Simulation summary

formula  space group  system  functional  remark  result  lab value
CoMn₂Ni  P2/m  -  RPBE  -  density of electronic states g(E) within roughly 0.2 eV on either side of the Fermi level 1.591 states/eV per atom; Fermi-surface average of v_F 2.545 10⁵ m/s  -
Co₂IrSi₆  I4/mmm  -  PBE  -  density of electronic states g(E) within roughly 0.2 eV on either side of the Fermi level 0.358 states/eV per atom  -
AgAuCu₂  P3m1  -  vdW-DF-cx  -  density of electronic states g(E) within roughly 0.2 eV on either side of the Fermi level 0.290 states/eV per atom; Fermi-surface average of v_F 11.13 10⁵ m/s  -
HfNbSi₄  Amm2  -  PBE  -  density of electronic states g(E) within roughly 0.2 eV on either side of the Fermi level 0.441 states/eV per atom  -
Co₂NiPt  C2/m  biaxially strained by +2.4% in the (001) plane  SCAN  -  density of electronic states g(E) within roughly 0.2 eV on either side of the Fermi level 0.760 states/eV per atom; Fermi-surface average of v_F 3.940 10⁵ m/s; spin polarization P close to the Fermi level -56.05 %; maximum spin magnetic moment on a single atom 2.050 Bohr magnetons  -
C₃GeSi₄  Cm  ε_[010] = -0.75%, uniaxial  revPBE  -  density of electronic states g(E) within roughly 0.2 eV on either side of the Fermi level 0.140 states/eV per atom  -
Pb2FeTaO6  P4/mmm  +5.4% shear strain between [110] and [001]  PBEsol  not the ground state  density of electronic states g(E) within roughly 0.2 eV on either side of the Fermi level 0.305 states/eV per atom; spin polarization P close to the Fermi level -45.57 %; maximum spin magnetic moment on a single atom 3.252 Bohr magnetons; strain-induced change in total energy 8.270 meV/atom; shear component of the stress tensor 4.003 GPa  unstrained Pb2FeTaO6 (alloy, R3m): ordered moment = 3.08 μB (for Fe, 10 K, neutron powder diffraction)
GeIrRuSi  P4mm  biaxially strained by -1% in the (001) plane  r²SCAN  -  density of electronic states g(E) within roughly 0.2 eV on either side of the Fermi level 0.367 states/eV per atom; Fermi-surface average of v_F 6.127 10⁵ m/s; strain-induced change in total energy 3.361 meV/atom; direction-averaged in-plane stress σ_ip (positive for tension) -4.182 GPa  -
SnHgSeTe  Pmm2  -2% uniaxial strain along [001]  SCAN  -  density of electronic states g(E) within roughly 0.2 eV on either side of the Fermi level 0.208 states/eV per atom; Fermi-surface average of v_F 7.281 10⁵ m/s  -
VZr₂  P6̄m2  -  revPBE  -  density of electronic states g(E) within roughly 0.2 eV on either side of the Fermi level 1.300 states/eV per atom  -
AgCd  Pm3̄m  -  WC  -  density of electronic states g(E) within roughly 0.2 eV on either side of the Fermi level 0.251 states/eV per atom; Fermi-surface average of v_F 15.54 10⁵ m/s  -
HfSe₅TeTi₂  -  two-dimensional crystal  PBE  -  density of electronic states g(E) within roughly 0.2 eV on either side of the Fermi level 0.254 states/eV per atom  -